At the MS2 level, Sn2Ge2SSe3 [Pm, monoclinic] (periodic 2/2 multilayer) shows a computed band gap of 0.5 eV.
At the DFT (PBEsol) level, TiZrBa2O6 [P4mm, tetragonal] (periodic 2/2 multilayer) shows a density of 6.212 g/cm³, a mean distance to the nearest neighbour of 2.178 Å, a lattice constant a of 4.095 Å, a lattice constant c of 16.25 Å, a mean distance from Ti to its 6 nearest neighbours of 2.012 Å and a mean distance from Zr to its 6 nearest neighbours of 2.072 Å.
At the r2SCAN+D3(BJ) level, ZrSeTe [P-3m1, trigonal] shows a computed band gap of 0.0 eV.
Experimentally, CdSe (F-43m) has a Young's modulus of 53 GPa (film, on GaSb (211)B substrate, nanoindentation). Experimentally, CdSe (P63mc) has a shear modulus of 15.29 GPa (polycrystal, 295 K, from pulse-echo speeds of sound) and a Poisson's ratio of 0.37. According to r2SCAN meta-GGA, zinc-blende cadmium selenide [F-43m, cubic] has a shear modulus (Hill average) of 15.30 GPa, a Young's modulus (Hill average) of 41.80 GPa, an elastic constant C11 of 63.48 GPa, an elastic constant C12 of 46.49 GPa, an elastic constant C44 of 22.67 GPa and a Poisson's ratio (Hill average) of 0.366.
According to DFT (PBEsol), Mn4TiTaB2 [C2/m, monoclinic] (periodic 2/2 multilayer) has a density of 9.274 g/cm³, a mean distance to the nearest neighbour of 2.158 Å, a lattice constant a of 8.722 Å, a lattice constant b of 2.925 Å, a lattice constant c of 13.20 Å and a β of the conventional cell of 90.03 °.
At the HSE06 hybrid DFT level, Lu2La2Si2O [I4/mmm, tetragonal] shows an energy of formation of -1.4 eV/atom.
According to PET-OMat-S (machine-learned potential), Cu3Pd4Mn [P4/mmm, tetragonal] has a volume of 14 Å³/atom.
At the MACE-MPA-0 (machine-learned potential) level, AlCu2Nb [P4/mmm, tetragonal] shows a shear modulus (Hill average) of 61.07 GPa, a Young's modulus (Hill average) of 160.6 GPa, an elastic constant C11 of 195.8 GPa, an elastic constant C12 of 106.0 GPa, an elastic constant C13 of 127.7 GPa and an elastic constant C33 of 184.7 GPa.